First-principles data

According to DFT (LDA), CdHgSSe [P2221, No. 17] has a volume of 26.4 A^3/atom.
At the DFT-PBEsol level, SbAlO3 [R3m, No. 160] shows a volume of 11.2 A^3/atom.
According to DFT-r2SCAN, ZrTi2C [Cmmm] has a volume of 16.0 A^3/atom.
According to DFT (LDA), AgSnGaF6 [P3, No. 143] has a volume of 12.0 A^3/atom.
At the DFT-PBEsol level, Bi2FeAlO6 [P4/mmm, No. 123] (remark: doubtful) shows a volume of 10.7 A^3/atom.
At the PET-MAD-S 1.6 (machine-learned potential) level, gamma-trititanium pentaoxide shows a volume of 10.6 A^3/atom. Experimentally, it has a volume of 10.68 Å³/atom (300 K, diffraction).
At the DFT-PBEsol level, RhIn2 [Fm-3m, No. 225] shows a volume of 20.7 A^3/atom.
According to DFT-r2SCAN, CaPbTe2 [P4/mmm] has a volume of 33.9 A^3/atom.
According to DFT-r2SCAN, Pb2ZnHgTe4 [P2/m, No. 10] (external pressure of 4.5 GPa) has a volume of 27.9 A^3/atom.
At the DFT-r2SCAN level, Zr2TiV6Mn3 [Immm, No. 71] (ε_[001] = +1%, uniaxial) shows a volume of 14.2 A^3/atom.
According to SG4, AuSi4P2 [C2/m] has a volume of 17.0 A^3/atom.
At the DFT-PBEsol level, Pt2S3Te [P-1, No. 2] (external pressure of 1 GPa) shows a volume of 19.2 A^3/atom.
At the r2SCAN+D4 level, carbon dioxide [P42/mnm, No. 136] (external pressure of 4 GPa) shows a volume of 11.2 A^3/atom. When CO2 (Pa-3) at ambient pressure is measured, the volume is 14.82 Å³/atom (150 K, diffraction).
At the rev-vdW-DF2 level, SNF3 [Pnma] (at 2 GPa) (remark: doubtful: two programs disagree under rev-vdW-DF2) shows a volume of 13.5 A^3/atom.
At the PET-OMat-S (machine-learned potential) level, Cu2ZnVS4 [I-42m, No. 121] shows a volume of 18.8 A^3/atom.
According to DFT-r2SCAN, SrAuGa6 [P4/mmm, No. 123] has a volume of 20.2 A^3/atom.